DFT results

We ran r²SCAN on Ba<sub>2</sub>Fe<sub>3</sub>IrAs<sub>4</sub> in C222, #21 and found that its formation energy is -0.65 eV per atom. We ran r2SCAN+rVV10 on W<sub>7</sub>Se<sub>10</sub>S<sub>12</sub> in P1, #1 and found that its volume per atom is 23.3 Å³ per atom. We ran r²SCAN on Hf<sub>6</sub>Zr<sub>2</sub>C in I4/mmm, #139 and found that its calculated density is 11.22 g/cc, its ΔE vs. competing phases is 113 meV/atom, its crystal binding energy relative to isolated atoms is 6.51 eV per atom and its total density of states (TDOS) at E<sub>F</sub> is 1.13 per eV per atom. We ran r²SCAN on Mg<sub>3</sub>O<sub>2</sub> in I4/mmm, #139 and found that its theoretical E<sub>gap</sub> is 0.00 eV. We ran r²SCAN on MnCo<sub>3</sub>H in I4mm, #107 and found that its formation energy is 0.06 eV per atom. When the (321) surface of W5Si3-type V<sub>5</sub>Si<sub>3</sub> is calculated with r²SCAN, the work function is 4.22 eV. When TaNF<sub>2</sub> in P2<sub>1</sub>, #4 is calculated with r2SCAN+rVV10, the formation energy is -2.62 eV per atom. We ran r2SCAN+rVV10 on PdCr<sub>2</sub>Se<sub>4</sub> in P-1, #2 and found that its volume per atom is 19.7 Å³ per atom. When the (10-12) surface of FeCo<sub>3</sub> in P-6m2, #187 is calculated with r²SCAN, the E<sub>surf</sub> is 2.28 J/m². When Mn6C2N in I41/amd is calculated with r2SCAN+rVV10, the magnetic moment is 0.00 μB per atom. When the (0001) surface of Y<sub>2</sub>Cu<sub>2</sub>S<sub>3</sub> in R-3m, #166 is calculated with r²SCAN, the work function is 3.38 eV. When CuCd<sub>4</sub>O<sub>5</sub> in C2/m, #12 is calculated with r2SCAN+U, the theoretical smallest valence-to-conduction band separation at the same k-point is 0.36 eV. When the (211) surface of MgFe<sub>4</sub>P<sub>2</sub> in Pnnm, #58 is calculated with r²SCAN, the work function is 4.25 eV. When YNi<sub>3</sub>Al<sub>4</sub>O<sub>12</sub> in Im-3, #204 is calculated with r²SCAN, the compression modulus is 237 GPa. We ran LDA on VPdAs in P-62m, #189 and found that its formation energy is -0.32 eV per atom. When NaBaInTeO<sub>6</sub> in P-6c2, #188 is calculated with r²SCAN, the magnetic moment is 0.00 μB per atom. When Ca2LaGaS5 in P2_1/m is calculated with r²SCAN, the volume per atom is 24.1 Å³ per atom. When TiVFe<sub>2</sub>Ru<sub>4</sub> in P4/mmm, #123 is calculated with r²SCAN, the spin-spiral energy gain over the lowest collinear state is 0.0 meV per magnetic atom, the twist rate of the spin spiral is 0 ° per nm and the deviation from collinearity of the nearest mutually rotated spins in the spin spiral is 0.00 degrees. We ran r2SCANh on TiP<sub>2</sub>S<sub>6</sub> in Fdd2, #43 and found that its volume per atom is 26.2 Å³ per atom. Experimentally, TiP2S6 (Fdd2) has a volume of 24.13 Å³/atom (diffraction). When the (31-2) surface of Hf<sub>2</sub>Ti<sub>3</sub>C<sub>4</sub> in C2/m, #12 is calculated with r²SCAN, the work function is 3.62 eV. We ran r²SCAN on Ca<sub>2</sub>Cu<sub>5</sub>N<sub>3</sub> in P1, #1 and found that its volume per atom is 13.1 Å³ per atom. We ran r²SCAN on ZrTi<sub>2</sub>Ni<sub>3</sub>As in Pmm2, #25 and found that its calculated density is 7.35 g/cc, its ΔE vs. competing phases is 86 meV/atom, its crystal binding energy relative to isolated atoms is 5.21 eV per atom and its total density of states (TDOS) at E<sub>F</sub> is 0.54 per eV per atom. When Zn3O2S in Cmc21 is calculated with r2SCAN+rVV10, the theoretical smallest valence-to-conduction band separation at the same k-point is 1.83 eV. We ran r²SCAN on HfNiH<sub>3</sub> in Cmcm, #63 and found that its formation energy is -0.43 eV per atom. We ran r2SCAN+U on Sc<sub>2</sub>O<sub>3</sub> in R-3, #148 (no spin) and found that its volume per atom is 11.9 Å³ per atom. As measured, Sc2O3 (Ia-3) has a volume of 11.96 Å³/atom (diffraction). When SrTmCuFeO<sub>5</sub> in P4mm, #99 is calculated with r2SCAN+U (remark: 4f moments left out), the magnetic moment is 0.00 μB per atom. We ran r²SCAN on FeAuSi2 in P21 and found that its formation energy is -0.15 eV per atom. When Ni<sub>2</sub>Fe<sub>3</sub>GaO<sub>8</sub> in R3m, #160 is calculated with r2SCAN+U, the theoretical smallest valence-to-conduction band separation at the same k-point is 2.05 eV. We ran r2SCAN+rVV10 on CuHg<sub>3</sub>AlO<sub>5</sub> in P2<sub>1</sub>, #4 and found that its calculated density is 8.88 g/cc, its ΔE vs. competing phases is 30 meV/atom and its crystal binding energy relative to isolated atoms is 3.63 eV per atom. We ran r2SCAN+U on CaFeO<sub>2</sub> in P2<sub>1</sub>/m, #11 and found that its volume per atom is 12.0 Å³ per atom. Experimentally, CaFeO2 (P4/mmm) has a volume of 12.69 Å³/atom (diffraction). We ran r2SCAN+rVV10 on HgBe<sub>4</sub>Se<sub>5</sub> in C2, #5 and found that its volume per atom is 19.0 Å³ per atom. When BiNbReO<sub>6</sub> in R3, #146 is calculated with HSE06, the formation energy is -1.77 eV per atom.